Computed values

At the DFT-HSE06 level, Cu2GeO3 [Cc] shows a theoretical smallest valence-to-conduction band separation at the same k-point of 1.70 eV.

At the DD-r²SCANH with spin-orbit coupling level, Sr2La2O5 [Cmcm] shows a theoretical band gap of 5.60 eV.

According to DFT-r2SCAN, Ca2ScGaO5 [Ima2] has a density ρ of 3.91 g cm⁻³, an E_compound − E_competing phases of 25 meV per atom and a cohesive energy of 5.89 eV/atom.

According to r²SCAN+rVV10, LiZrSb [P4/nmm] has a formation energy from the elements of -0.75 eV/atom.

According to DFT-r2SCAN, a (20-1)-oriented surface of LaTa2O6 [C2/m] has a surface energy σ of 0.87 J m⁻².

According to r²SCAN+rVV10, a (210)-oriented surface of SiAs4Te8 [F-43m] has a surface energy σ of 0.30 J m⁻².

At the the study of doping limits (r²SCAN, against HSE06's band edges) level, La2Pt2O7 [Fd-3m] shows a p-type Fermi-level pinning energy above the valence-band maximum of -0.60 eV.

At the r²SCAN, against HSE06's band edges level, In-site Ca in ordered In0.75Ga0.25P [P-43m] shows a depth of the deepest CTL from the closest band edge of 0.14 eV and a Ca acceptor level above the valence band maximum of 0.14 eV.

At the DFT-HSE06 level, wolframite-type MgWO4 [P2/c] shows a V/N of 10.9 Å³ per atom. In experiments on it, the volume is 11.00 Å³/atom (diffraction).

According to the study of a defect (r²SCAN, against HSE06's band edges), vanadium-site Fe in alpha-Zn2V2O7 [C2/c] has an E_form (mid-gap Fermi level, growth conditions favoring the defect) of 2.27 eV.

At the r²SCAN+rVV10 level, a (1-10)-oriented surface of MoGa15Ge4Sb8Te4 [P1] (remark: may be polar) shows a surface energy σ of 0.71 J m⁻².

At the r²SCAN+U (on a learned potential's structures, which DFT didn't relax again where its forces were small, with any size correction from that potential's own relaxations) level, Nd3Fe3Sc2O12 [Ia-3d] shows an interstitial H migration barrier along the lowest-energy path of 0.588 eV.